{"compound": "Ag4TiTe4", "space_group": "I-42m", "method": "PBEsol", "mean atomic volume [Å³ per atom]": 28}
{"compound": "RbLiZnTe₂", "space_group": "I-4m2, tetragonal", "system": "same cell size and shape as KLiZnTe₂", "method": "HSE06", "calculated bandgap [eV]": 2.6}
{"compound": "CoNiPd₄", "space_group": "Amm2, orthorhombic", "method": "PBEsol", "net spin moment [μB/atom]": 0.7}
{"compound": "GaAl₂BN₄", "space_group": "P2/m, monoclinic", "method": "RPA@r2SCAN", "formation energy per atom [eV atom⁻¹]": -0.4}
{"compound": "K₂CeCu₂S₄", "space_group": "C2/m, monoclinic", "method": "r²SCAN", "mean atomic volume [Å³ per atom]": 22}
{"compound": "ZrCrAs", "space_group": "Pnma, orthorhombic", "method": "r2SCAN+rVV10", "formation energy per atom [eV atom⁻¹]": -0.8}
{"compound": "melilite-type Sr₂MnGe₂OS₆", "system": "NM calculation", "experiment": "Sr2MnGe2OS6 (P-421m): volume = 23.42 Å³/atom (293 K, diffraction)", "method": "r2SCAN+rVV10", "mean atomic volume [Å³ per atom]": 22}
{"compound": "HfZrTi₂Ge₈", "space_group": "Pmm2, orthorhombic", "method": "PET-OMat-S (machine-learned potential)", "mean atomic volume [Å³ per atom]": 17}
{"compound": "ZrMnIr", "space_group": "Imma, orthorhombic", "system": "(001) plane strained biaxially by +1.5%", "method": "PBEsol", "a-axis length [Å]": 4.936, "b [Å]": 5.385, "c-axis lattice parameter [Å]": 7.090, "calculated density [g cm⁻³]": 11.93, "mean nearest-neighbour distance [Å]": 2.641, "shortest bond length from Ir to its first coordination sphere [Å]": 2.545}
{"compound": "TiS", "space_group": "P-6m2", "method": "LDA", "DOS within ~0.2 eV of EF [states/eV per atom]": 0.218, "Fermi-surface average of vF [10⁵ m/s]": 2.139}
{"compound": "KAlBiH", "space_group": "P3m1, trigonal", "method": "PET-OMat-S (machine-learned potential)", "Hill shear modulus [GPa]": 12.05, "Young's modulus E in the Hill approximation [GPa]": 30.01, "elastic stiffness constant C11 [GPa]": 53.22, "elastic stiffness constant C12 [GPa]": 17.55, "elastic stiffness constant C13 [GPa]": 11.03, "elastic stiffness constant C33 [GPa]": 18.18}
{"compound": "GaAl₅P₆", "space_group": "P31m, trigonal", "system": "uniaxial strain ∥ [11-20]: +1%, transverse dimensions constant", "method": "PBEsol", "mean nearest-neighbour distance [Å]": 2.371, "shortest bond length from Ga to its first coordination sphere [Å]": 2.367, "d_max from Ga to its first coordination shell [Å]": 2.372}
{"compound": "Ca₆HfS₈", "space_group": "Fm-3m, cubic", "method": "PBEsol", "electron effective mass [mₑ]": 0.52}
{"compound": "Nd₂Ru₂Al₂C", "space_group": "C2/m, monoclinic", "method": "PBEsol", "mean distance between the neodymium site and the 2 closest atoms [Å]": 2.709}
{"compound": "α-PbO₂", "experiment": "volume = 13.49 Å³/atom (diffraction)", "method": "BEEF-vdW", "mean atomic volume [Å³ per atom]": 15}
{"compound": "VSn₂", "space_group": "Fddd, orthorhombic", "method": "PBEsol", "elastic Debye temperature θD [K]": 329.9}